## AgZnSbO4 (space group I-4, #82)
r2SCANh+SOC results
theoretical lowest direct bandgap: 1.859 eV

## Li3TaSe2Te2 (space group Cmm2, #35), -0.75% [010] uniaxial strain
DFT-PBEsol results
theoretical lowest direct bandgap: 2.308 eV

## NaAg3HfSe4 (space group P-43m, #215)
HISS results
theoretical lowest direct bandgap: 3.008 eV

## ordered InP0.8Sb0.2 (space group Imm2, #44)
HISS+SOC results
theoretical lowest direct bandgap: 1.008 eV

## La2CuSbS5 (space group Ima2, #46)
r2SCAN+D4 results
theoretical lowest direct bandgap: 1.840 eV
lab value: band gap = 2.06 eV

## TiRuAl2 (space group F-43m, #216)
DFT-HSE06 results
theoretical lowest direct bandgap: 0.864 eV

## stannite copper cadmium germanium selenide, (001) plane strained biaxially by -3.6%
GW (G0W0@r2SCAN) results
theoretical lowest direct bandgap: 0.368 eV
lab value: unstrained Cu2CdGeSe4 (α, stannite type, I-42m): band gap = 1.2 eV

## YNbS4 (space group P2/c), on the lattice of LaNbS4
sX-LDA results
theoretical lowest direct bandgap: 1.461 eV

## spinel cadmium indate, +1% [001] uniaxial strain
BLYP results
theoretical lowest direct bandgap: 1.205 eV

## AuAlSnS4 (space group I-4), on the lattice of AgAlSnS4
DFT-r2SCAN results
theoretical lowest direct bandgap: 1.481 eV

## AuSeCl (space group P-1, #2)
r2SCAN+rVV10 results
theoretical lowest direct bandgap: 0.833 eV

## Mg2AlBiO6 (space group R3, #146)
r2SCAN0 results
theoretical lowest direct bandgap: 4.157 eV

## TlIrS2 (space group R-3m)
DFT-r2SCAN results
remark: doubtful: the gap is so narrow that the bands may be crossed or inverted
theoretical lowest direct bandgap: 0.830 eV

## Ba3Mg3AsN2H3 (space group R3, #146)
HISS results
theoretical lowest direct bandgap: 2.373 eV
Voigt–Reuss–Hill shear modulus: 28.93 GPa
VRH Young's modulus: 71.53 GPa
elastic stiffness c11: 100.8 GPa
elastic stiffness c12: 38.06 GPa
elastic stiffness c13: 27.57 GPa

## AgHg2AlTe4 (space group I-42m, #121), at p = 6 GPa
r2SCAN0 results
theoretical lowest direct bandgap: 2.170 eV

## Sr2MgS3 (space group P-3m1, #164)
DFT-r2SCAN results
theoretical lowest direct bandgap: 3.652 eV

## ordered CdS0.25Se0.5Te0.25 (space group Amm2, #38)
M05-2X results
theoretical lowest direct bandgap: 3.374 eV

## CaMgSbCl (space group R-3m, #166), lattice fixed to that of CaMgAsCl
HSE06+D3 results
theoretical lowest direct bandgap: 2.534 eV

## In2GaAsSb2 (space group P-4m2, #115)
DFT-HSE06 results
theoretical lowest direct bandgap: 0.186 eV

## CaMg5Sb4 (space group P-3m1, #164), lattice fixed to that of CaMg5As4
DFT-HSE06 results
theoretical lowest direct bandgap: 2.138 eV

## Lu2Zr2O7 (space group C2/m)
DFT-HSE06 results
theoretical lowest direct bandgap: 5.938 eV

## NaLiSnF6 (space group P312)
GW (G0W0@r2SCAN) results
theoretical lowest direct bandgap: 9.986 eV

## Fr2TlInI6 (space group Fm-3m, #225)
RS-DDH results
theoretical lowest direct bandgap: 2.775 eV

## CuTlO2 (space group R-3m, #166)
HISS results
remark: doubtful
theoretical lowest direct bandgap: 1.736 eV